How well do first-principles methods describe hexagonal LiIO3?

Density: calculated: r2SCAN+D4 4.63 g/cm³; DFT-r2SCAN 4.52 g/cm³; DFT-PBEsol 4.717 g/cm³; r2SCAN+U 4.52 g/cm³; DFT-PBE 4.333 g/cm³; r2SCAN+rVV10 4.67 g/cm³ | expt.: 4.49 g/cm³ (hexagonal, 298 K, X-ray density); 4.487 g/cm³ (298 K); 4.47 g/cm³ (single crystal)
Debye temperature: calculated: DFT-PBEsol 337.8 K; PET-OMAD-S (machine-learned potential) 354.6 K; DFT-r2SCAN 319 K | expt.: 311.2 K (hexagonal, 298 K, from elastic constants, Hill average of measured adiabatic single-crystal elastic constants)
Band gap: calculated: HSE06+D3 5.10 eV; GW (G0W0@r2SCAN) 6.26 eV; DFT (LDA) 2.63 eV; G0W0 with spin-orbit coupling 6.22 eV; DFT-HSE06 5.16 eV; DFT-r2SCAN 4.26 eV; vdW-DF-C09 3.13 eV; GW (G0W0@PBE) 4.99 eV; DFT-PBEsol 3.30 eV; DD-r2SCANH with spin-orbit coupling 6.60 eV; PBE0 5.41 eV; AM05 2.63 eV; PBEsol+D3 2.28 eV; PBE0@PBE 5.33 eV | expt.: 4.0 eV (298 K); 4.37 eV (room-temperature experimental gap)
C11: calculated: PET-OMAD-S (machine-learned potential) 91.44 GPa; DFT-r2SCAN 89.7 GPa; DFT-PBEsol 95.36 GPa | expt.: 81.24 GPa (hexagonal, single crystal, 298 K, constant electric field)
C33: calculated: DFT-r2SCAN 56.4 GPa; DFT-PBEsol 58.91 GPa; PET-OMAD-S (machine-learned potential) 59.2 GPa | expt.: 56.7 GPa (point group 6, single crystal)
Shear modulus: calculated: DFT-PBEsol 27.13 GPa; DFT-r2SCAN 23.9 GPa; PET-OMAD-S (machine-learned potential) 30.26 GPa; r2SCAN+U 24 GPa | expt.: 22.4 GPa; 21.84 GPa (hexagonal, 293 K, Hill average from single-crystal elastic constants, ultrasonic pulse)
Lattice constant a: calculated: BLYP 5.622 Å; revPBE+D3 5.443 Å; r2SCANh 5.464 Å; PBE0 5.485 Å; DFT-PBE 5.521 Å; DFT-PBEsol 5.404 Å; DFT (LDA) 5.317 Å; revPBE 5.677 Å; HSE06+D3 5.392 Å; r2SCAN+rVV10 5.436 Å; DFT-HSE06 5.49 Å; r2SCAN0 5.449 Å; DFT-r2SCAN 5.476 Å; r2SCAN+D3 5.438 Å | expt.: 5.482 Å (α, 298 K); 5.48 Å (E2_3); 5.481 Å
Thermal expansion at 300 K: calculated: PET-OMAD-S (machine-learned potential) 25.29 10⁻⁶/K; DFT-PBEsol 29.01 10⁻⁶/K | expt.: 28 10⁻⁶/K (in the basal plane); 46.1 10⁻⁶/K (α, single crystal, along c, 295 K); 48 10⁻⁶/K (single crystal, along c)
Static dielectric constant: calculated: DFT-PBE 8.286; r2SCAN+rVV10 7.78; r2SCAN0 7.02; B3LYP 7.35; revPBE 7.7; RPBE 7.43; r2SCANh 7.33; PBE+D3 8.79; DFT-HSE06 7.32; DFT (LDA) 9.7; PBE0 7.31; DFT-r2SCAN 7.58; revPBE+D3 8.74; DFT-PBEsol 8.893 | expt.: 6.6 (for longitudinal-wave transducer element)
C44: calculated: DFT-r2SCAN 17.7 GPa; PET-OMAD-S (machine-learned potential) 33.42 GPa; DFT-PBEsol 22.98 GPa | expt.: 18 GPa (α, hexagonal, single crystal, 293 K, ultrasonic); 17.83 GPa (hexagonal, single crystal, 298 K, constant electric field); 18.2 GPa (point group 6, single crystal); 17.8 GPa (at room temperature, by ultrasonic pulse-echo overlap, on a single crystal)